{"formula": "hexagonal Fe3PbSn2", "sg": "P6/mmm", "xc": "GGA-PBEsol", "remark": "not the ground state; without LO-TO splitting", "highest-frequency Γ mode without LO–TO splitting [1/cm]": 257}
{"formula": "cubic TiTaMo2", "sg": "Fm-3m", "xc": "DFT-LDA", "remark": "without LO-TO splitting", "highest-frequency Γ mode without LO–TO splitting [1/cm]": 274}
{"formula": "rhombohedral Co2NiSn2", "sg": "R3m", "xc": "r²SCAN", "remark": "without LO-TO splitting", "highest-frequency Γ mode without LO–TO splitting [1/cm]": 237}
{"formula": "monoclinic Y3LuB4", "sg": "Cm", "case": "biaxially strained by -1.6% in the (001) plane", "xc": "MACE-MPA-0 (machine-learned potential)", "remark": "without LO-TO splitting", "highest-frequency Γ mode without LO–TO splitting [1/cm]": 945}
{"formula": "Ga4N3P", "sg": "Pm", "xc": "GGA-PBEsol", "remark": "without LO-TO splitting", "highest-frequency Γ mode without LO–TO splitting [1/cm]": 619}
{"formula": "rhombohedral PbSnTe2", "sg": "R3m", "xc": "SevenNet-0 (machine-learned potential)", "remark": "without LO-TO splitting", "highest-frequency Γ mode without LO–TO splitting [1/cm]": 127, "lab value": "Pb0.5Sn0.5Te (alloy, cubic rocksalt, Fm-3m): highest zone-centre phonon = 29.04 cm⁻¹ (5 K, inelastic neutron scattering)"}
{"formula": "rhombohedral SrPdNiZn", "sg": "R3m", "xc": "MACE-MPA-0 (machine-learned potential)", "remark": "without LO-TO splitting", "highest-frequency Γ mode without LO–TO splitting [1/cm]": 186}
{"formula": "monoclinic NaTaOCl4", "sg": "C2", "xc": "SevenNet-0+D3(BJ) (machine-learned potential)", "remark": "without LO-TO splitting", "highest-frequency Γ mode without LO–TO splitting [1/cm]": 431}
{"formula": "cubic BaSrNb2O6", "sg": "Fm-3m", "case": "pressure: 7.5 GPa", "xc": "HSE", "remark": "without LO-TO splitting", "highest-frequency Γ mode without LO–TO splitting [1/cm]": 782}
{"formula": "tetragonal RuNi3Al4", "sg": "P4/mmm", "xc": "HSE", "remark": "without LO-TO splitting", "highest-frequency Γ mode without LO–TO splitting [1/cm]": 428}
{"formula": "tetragonal YCu4Al2", "sg": "I4/mmm", "xc": "GGA-PBEsol", "remark": "without LO-TO splitting", "highest-frequency Γ mode without LO–TO splitting [1/cm]": 479}
{"formula": "rhombohedral InGaAl2O6", "sg": "R-3", "case": "uniaxial strain ∥ [0001]: +0.5%", "xc": "r²SCAN", "remark": "without LO-TO splitting", "highest-frequency Γ mode without LO–TO splitting [1/cm]": 709}
{"formula": "MgScRh", "sg": "P-62m", "xc": "GGA-PBEsol", "remark": "without LO-TO splitting", "highest-frequency Γ mode without LO–TO splitting [1/cm]": 347}
{"formula": "monoclinic MgHg3S2Te2", "sg": "Pm", "xc": "r²SCAN", "remark": "without LO-TO splitting", "highest-frequency Γ mode without LO–TO splitting [1/cm]": 344}
{"formula": "rock-salt cadmium monoxide", "case": "biaxially strained by +1.2% in the (001) plane", "xc": "GGA-PBEsol", "remark": "without LO-TO splitting", "highest-frequency Γ mode without LO–TO splitting [1/cm]": 293, "lab value": "unstrained CdO (rocksalt, Fm-3m): highest zone-centre phonon = 262 cm⁻¹ (infrared measurements)"}
{"formula": "Zn3Hg3SeTe5", "sg": "Pmm2", "xc": "Stillinger-Weber (force field)", "remark": "without LO-TO splitting", "highest-frequency Γ mode without LO–TO splitting [1/cm]": 291}